Computed values

| Formula | Space group | Functional | Remark | Formation enthalpy [eV atom⁻¹] | experimental value |
|---|---|---|---|---|---|
| tetragonal BMg2Pd2Pt4 | I4/mmm | SCAN | doubtful: it includes the strain energy of another functional's geometry | -0.75 | - |
| HfWVN3 | Imm2 | DFT-r2SCAN | - | -1.03 | - |
| trigonal C6Hf2VW3 | P3m1 | AM05 | doubtful: it includes the strain energy of another functional's geometry | -0.33 | - |
| Ca2RhGaN | P4/mmm | DFT-PBEsol | - | -0.60 | - |
| orthorhombic As2Ga5PSb2 | Imm2 | SOGGA | - | -0.19 | - |
| LiNbO3-type MgO3Ti | - | SevenNet-l3i5 (machine-learned potential) | - | -2.94 | MgO3Ti (R-3): formation enthalpy -1570 kJ/mol (298 K, Kubaschewski's thermochemical tables) |
| orthorhombic AgLa2Mg | Amm2 | vdW-DF | doubtful: it relaxed to a cell whose proportions differ from the given one's by over 8% | -0.15 | - |
| orthorhombic CaScZn4 | Pmmm | DFT-PBEsol | - | -0.29 | - |
| Ba2SrMg | P4/mmm | r2SCAN+D3(BJ) | doubtful: it includes the strain energy of another functional's geometry | -0.02 | - |
| In2Ge2Ga2Te5Se | Amm2 | PET-MAD-S 1.6 (machine-learned potential) | - | -0.22 | - |
| orthorhombic CuNbNiRu | Pmmm | optB88-vdW | - | -0.15 | - |
| stannite Ag2CdGeSe4 | - | DFT-HSE06 | doubtful: it includes the strain energy of another functional's geometry | -0.41 | - |